Q: What does HSE06 hybrid DFT give for V5Te4 in I4/m (remark: doubtful)?
A: The calculated energy gap is 0.00 eV.

Q: What does WC give for Lu2Cr2C3 in C2/m (+1.6% biaxial strain parallel to (100))?
A: The calculated energy gap is 0.00 eV.

Q: What does HSE06+D3(BJ) give for HfZr2S2Te3Se in Cm (Cm ordering, 38% unlike pairs) (remark: doubtful)?
A: The calculated energy gap is 0.21 eV.

Task: estimate the HSE06 hybrid DFT result for YBi in Pm-3m (cell parameters taken from ScBi).
Answer: calculated energy gap 0.00 eV
Experimentally, unstrained YBi (Fm-3m) has a band gap of 0 eV (metallic, no gap).

Q: What does GLLB-SC give for V2O5 in Pbam (cell parameters taken from Ta2O5)?
A: The calculated energy gap is 1.80 eV.
In experiments on unstrained V2O5 (Pmmn), the band gap is 2.34 eV.

Q: What does WC give for TiAlO3 in Pnma (+1.5% biaxial strain parallel to (001))?
A: The calculated energy gap is 0.00 eV.

Q: What does PBE0 give for CsPbIBr2 in Cmc21?
A: The calculated energy gap is 4.27 eV.

Q: What does HSE03 give for Ba3ScPt4 in P4/mmm?
A: The calculated energy gap is 0.00 eV.

Task: estimate the HSE06 hybrid DFT result for MgP2 in Cmce.
Answer: calculated energy gap 1.37 eV

Task: estimate the DFT (PBEsol) result for UPtIn in P-62m (+3% biaxial strain parallel to (10-10)).
Answer: calculated energy gap 0.00 eV

Task: estimate the MN12-SX result for ordered Mg0.5Hg0.25Zn0.25Se0.25Te0.75 in P1.
Answer: calculated energy gap 1.69 eV

Task: estimate the HSE06 hybrid DFT result for SrZnO2 in R-3m (+1% biaxial strain parallel to (10-10)).
Answer: calculated energy gap 3.75 eV
Experiment gives SrZnO2 (Pnma) a band gap of 3.95 eV (nanostructure, optical absorption edge).

Task: estimate the optB86b-vdW result for Sc2InSe in R3m.
Answer: calculated energy gap 0.00 eV

Task: estimate the HISS result for Y3Pd2Cd in P4/mmm.
Answer: calculated energy gap 0.00 eV

Q: What does EV93 give for RuO4 in C2/c (at 3 GPa)?
A: The calculated energy gap is 2.28 eV.

Q: What does r²SCAN+rVV10 give for Ga2AlN2Sb in P63mc?
A: The calculated energy gap is 0.00 eV.

Task: estimate the AM05 result for MgGa2Te4 in I422 (at 4 GPa).
Answer: calculated energy gap 0.00 eV

Task: estimate the GW (G₀W₀@PBE) result for CO2 in Cmce.
Answer: calculated energy gap 10.38 eV

Task: estimate the evGW@r²SCAN result for Mg2LaNbO6 in C2/m.
Answer: calculated energy gap 5.19 eV

Task: estimate the WC result for Zr5Si4 in R-3m (+1.5% biaxial strain parallel to (0001)).
Answer: calculated energy gap 0.00 eV

Q: What does HSE06 hybrid DFT give for MnPd in P4/mmm (+2% biaxial strain parallel to (001)) (remark: not the ground state)?
A: The calculated energy gap is 0.00 eV.

Task: estimate the B1WC result for ordered Zn0.5Cd0.5InF3 in P4/mmm (at 3 GPa).
Answer: calculated energy gap 3.78 eV

Q: What does HSE06 hybrid DFT give for TiNiAl6 in C2 (uniaxial strain ∥ [100]: -2.4%, transverse dimensions constant)?
A: The calculated energy gap is 0.00 eV.

Task: estimate the DFT-LDA result for Sr4Te3 in R-3m ([1-100] axis strained uniaxially by -2.4%).
Answer: calculated energy gap 0.00 eV